OsPt4 (space group I4/m) was studied in HSE, where its calculated band gap equals 0.00 eV.
Within HSE, In3P2Sb (space group I-4m2) is found to have a calculated band gap of 0.63 eV.
Within r2SCAN+D3(BJ), CaRbCO3F (space group P-6m2) is found to have a calculated band gap of 5.00 eV.
antifluorite magnesium silicide ((110) in-plane biaxial strain of +2%) was studied in TASK, where its calculated band gap equals 0.68 eV. Experimentally, unstrained Mg2Si (antifluorite, Fm-3m) has a band gap of 0.77 eV (0 K, indirect).
IGZO (space group R3m) (5 GPa) was studied in evGW0@PBEsol, where its calculated band gap equals 3.44 eV. When InGaZnO4 (R-3m) at ambient pressure is measured, the band gap is 3.5 eV (single crystal).
Within r²SCAN, LaRhSi3 (space group I4mm) is found to have a calculated band gap of 0.00 eV. As measured, it has a band gap of 0 eV (tI10 (BaNiSn3 type), a metal, no gap).
Within mBEEF, alpha-tin (space group Fd-3m) ((110) in-plane biaxial strain of +0.5%) is found to have a calculated band gap of 0.00 eV. Experimentally, unstrained Sn (Fd-3m) has a band gap of 0 eV (at an unstated temperature).
NiAlW2 (space group Pmm2) (using the W2IrNi cell parameters) was studied in HISS, where its calculated band gap equals 0.00 eV.
Within LDA, PbAgSeF (space group P4/nmm) is found to have a calculated band gap of 1.07 eV.
Within HSE, Al2Ru (space group Fddd) (+1.5% uniaxial deformation along [010]) is found to have a calculated band gap of 0.59 eV. Measurements on unstrained Al2Ru (Fddd) find a band gap of 0.3 eV (polycrystal, 95% dense, Arrhenius fit of resistivity above 500 K).
Within HSE, Sc2AsS (space group P6_3/mmc) is found to have a calculated band gap of 0.00 eV.
In2Ag2SeS3 (space group Pm) was studied in MS0, where its calculated band gap equals 0.00 eV.
MgCdGe2Bi2As2 (space group C2) was studied in r2SCAN0 (remark: doubtful: the run may have ended in a false, metastable or unconverged electronic or spin state), where its calculated band gap equals 0.28 eV.
Au2Pt2Mo (space group P-3m1) (-1% uniaxial deformation along [1-100]) was studied in HISS, where its calculated band gap equals 0.00 eV.
Within GGA-PBEsol, In6P4SbAs (space group Cm) ((010) in-plane biaxial strain of -1.5%) is found to have a calculated band gap of 0.00 eV.
Ni2Au4Ti2B (space group I4/mmm) was studied in LDA, where its calculated band gap equals 0.00 eV.